First-principles data

Calculations on HgBe₄S₂Te₃ in R3m with r2SCAN+rVV10 (remark: doubtful: it includes the strain energy of another functional's geometry) yield an enthalpy of formation of -0.51 eV/atom.
With DFT (PBEsol), we obtain for Ga₂Te₂S in Cc a direction-averaged optical dielectric constant of 8.087 and a long-wavelength index of refraction (isotropic average) of 2.844.
Calculations on IrCoGeSi in Pmn21 with optB86b-vdW yield an average DOS within approximately ±0.2 eV of the Fermi level of 0.756 states/eV per atom.
Calculations on SrCuF₄ in I4/mcm with SevenNet-l3i5 (machine-learned potential) yield an ω_max(Γ) of the simulation cell of 468.7 cm^-1.
Calculations on ScCuSi in P63/mmc with DFT (PBEsol) yield an enthalpy of formation of -0.68 eV/atom.
With DFT (r2SCAN), we obtain for Cu₂SiTe₃ in Cmc2₁ a calculated minimum direct energy gap of 0.856 eV.
In experiments on Zr3Au (Pm-3n), the volume is 20.64 Å³/atom (diffraction). With DFT (r2SCAN), we obtain for Zr₃Au in P4/mmm a volume of 21.6 Å^3/atom.
Calculations on Ni₃RhSi₈ in Pm3̄m with DFT (LDA) (remark: doubtful: it includes the strain energy of another functional's geometry) yield an enthalpy of formation of -0.49 eV/atom.
Calculations on Ba₂AsPS₆ in R3 with HSE06+D3(BJ) (remark: without LO-TO splitting) yield a highest phonon wavenumber at q = 0 (without LO–TO splitting) of 639 cm^-1.
With hybrid DFT (HSE06), we obtain for ordered Ga₀.₅Al₀.₅As₀.₅Sb₀.₅ in Pmc2₁ (+1% equibiaxial strain in (100), other strain components zero) a lowest ω_opt(Γ) (< 0 if imaginary) of 55.86 cm^-1.
With DFT (r2SCAN), we obtain for W₄CuAl₅ in P4/mmm a density of 10.30 g cm⁻³, an average distance from each atom to its closest neighbor of 2.640 angstrom, a lattice constant a of 3.309 angstrom, a c lattice constant of 13.75 angstrom and an average distance from the W site to its first coordination shell of 2.809 angstrom.
Calculations on LaRuP in P6₃/mmc with DFT (PBEsol) (remark: without LO-TO splitting) yield a highest phonon wavenumber at q = 0 (without LO–TO splitting) of 352 cm^-1.
Calculations on CsRbCa2P2 in P4mm with PET-OMat-S (machine-learned potential) (remark: without LO-TO splitting) yield a highest phonon wavenumber at q = 0 (without LO–TO splitting) of 234 cm^-1.
In the lab, unstrained TiAu4 (NiMo4 type, I4/m) shows c = 4.002 Å. With DFT (r2SCAN), we obtain for TiAu4 in I4/m (+0.75% uniaxial strain along [100]) a c lattice constant of 3.951 angstrom, a density of 16.35 g cm⁻³, an average distance from each atom to its closest neighbor of 2.805 angstrom, a d_min(Au–first shell) of 2.790 angstrom, a longest Au bond length in the first coordination shell of 3.059 angstrom and a mean lateral strain ε_lat of -0.312 %.
With MACE-MPA-0+D3(BJ) (machine-learned potential), we obtain for LiAgIn₂Se₃S in P1 a polycrystalline shear modulus in the Voigt-Reuss-Hill approximation of 12.94 GPa, an aggregate Young's modulus Y (VRH) of 35.29 GPa, an ω_max(Γ) of the simulation cell of 393.6 cm^-1, a ΔH_mix relative to LiAgIn₂S₄ (I4̄) and LiAgIn₂Se₄ (I4̄) of 2.684 meV per atom, a Poisson's ratio (Voigt–Reuss–Hill average) of 0.363 and an aggregate compressional wave velocity VP of 3.489 km s⁻¹.
Calculations on K₂TeBr₄I₂ in I4/m ((001) biaxial strain, ε = -1.5%) with DFT (PBEsol) yield a lowest ω_opt(Γ) (< 0 if imaginary) of 19.14 cm^-1, a direction-averaged optical dielectric constant of 4.818, a long-wavelength index of refraction (isotropic average) of 2.195 and a birefringence (ne − no) of 0.193.